h-magnesium oxide (P6$_3$/mmc) was studied in DD-r2SCANH, where its computed minimum vertical band gap equals 6.907 eV. Experimentally, MgO (magnesia, Fm-3m) has a band gap of 7.8 eV. Within GGA-PBEsol, MgZnS2 (I-42d) (at 3 GPa) is found to have a computed minimum vertical band gap of 2.867 eV. Within HSE, AgCuGa$_2$O$_4$ (P-6m2) is found to have a computed minimum vertical band gap of 3.075 eV. Within HSE, cubic CdO2 (Pa-3) (-3.6% biaxial strain in the (110) plane, other dimensions held) is found to have a computed minimum vertical band gap of 3.371 eV, an energy relative to the unstrained structure of 30.20 meV per atom and an average in-plane stress (σ$_{xx}$ + σ$_{yy}$)/2 (tensile > 0) of -11.62 GPa. Within r2SCANh, gamma-GaSe (R3m) (+2.4% uniaxial strain along [1-100]) is found to have a computed minimum vertical band gap of 1.685 eV. When unstrained GaSe (R3m) is measured, the band gap is 2.0 eV. Mg$_3$O$_4$Zn (R-3m) was studied in sX-LDA, where its computed minimum vertical band gap equals 5.193 eV. Within GW (G0W0@PBE), Cd$_2$MgS$_2$Te (P3m1) is found to have a computed minimum vertical band gap of 0.791 eV. Mg2Zn2S3Se (P3m1) (+1% uniaxial strain along [11-20]) was studied in GGA-PBEsol, where its computed minimum vertical band gap equals 1.778 eV. Pb$_5$SSe$_2$Te$_2$ (R3m) was studied in HSE, where its computed minimum vertical band gap equals 0.913 eV. Cd$_3$Se$_7$Zn$_4$ (R3m) was studied in GGA-PBEsol, where its computed minimum vertical band gap equals 0.632 eV. Within HSE, CdLiNaO$_2$ (P3m1) is found to have a computed minimum vertical band gap of 2.275 eV. Within HSE, MgTe (F-43m) (-2.4% uniaxial strain along [001]) is found to have a computed minimum vertical band gap of 3.212 eV. As measured, unstrained MgTe (F-43m) has a band gap of 3.5 eV (quoted in the Experimental column of Table 1). MgSe$_3$Te$_2$Zn$_4$ (R3m) was studied in RS-DDH+SOC, where its computed minimum vertical band gap equals 1.330 eV. BaHLiSe (P4/nmm) was studied in mBEEF, where its computed minimum vertical band gap equals 2.728 eV. Within HSE, SSe$_3$Zr$_2$ (P-3m1) is found to have a computed minimum vertical band gap of 1.241 eV and a hole eff. mass (directional harmonic avg.) of 0.575 m_0. Within N12-SX, C$_4$Si$_3$Zr (P-4m2) is found to have a computed minimum vertical band gap of 1.649 eV. wurtzite cadmium sulfide (P6$_3$mc) was studied in HLE17, where its computed minimum vertical band gap equals 2.235 eV. Experiment gives it a band gap of 2.58 eV (at 1.3 K). Within DFT-LDA, CaMg$_3$O$_4$ (Pmmm) is found to have a computed minimum vertical band gap of 4.298 eV. Ag$_2$SrTe$_2$ (P-3m1) was studied in HSE, where its computed minimum vertical band gap equals 1.726 eV and its hole eff. mass (directional harmonic avg.) equals 0.260 m_0. Within rMS-RPBEl, AsIn$_8$P$_7$ (P3m1) is found to have a computed minimum vertical band gap of 0.661 eV. LiRbTe$_2$Zn (P3m1) was studied in DFT-LDA, where its computed minimum vertical band gap equals 0.478 eV. Bi2O2Se (I4/mmm) was studied in B1WC, where its computed minimum vertical band gap equals 2.384 eV. Within GGA-PBEsol, Zn2SnS4 (I-4) is found to have a computed minimum vertical band gap of 1.401 eV. AgAlCd$_2$Te$_4$ (I-42m) (+3% biaxial strain in the (001) plane) was studied in WC, where its computed minimum vertical band gap equals 0.653 eV. cubic cadmium selenide (F-43m) was studied in PBE0, where its computed minimum vertical band gap equals 2.140 eV. As measured, CdSe (F-43m) has a band gap of 1.7 eV (zincblende, 300 K). Within HSE, lithium niobate (LiNbO$_3$) (P-1) is found to have a computed minimum vertical band gap of 5.239 eV. As measured, LiNbO3 (R3c) has a smallest direct gap of 4.3 eV (single crystal, 298 K, direct transition). Within DFT-LDA, Fe$_3$Nb$_2$Sn$_2$ (R3m) is found to have a computed minimum vertical band gap of 0.633 eV. MgCd2ZnSe4 (R3m) was studied in r2SCAN+D3(BJ), where its computed minimum vertical band gap equals 1.420 eV. KLaPbSeTe$_2$ (Cmcm) was studied in mBJ, where its computed minimum vertical band gap equals 0.702 eV. K3Zn2F7 (I4/mmm) was studied in optB88-vdW, where its computed minimum vertical band gap equals 5.393 eV. K$_2$NaO$_8$Ta (I-42m) was studied in GGA-PBEsol, where its computed minimum vertical band gap equals 3.091 eV. Within HSE12s, Ge$_3$Si$_5$ (P-4m2) is found to have a computed minimum vertical band gap of 1.126 eV.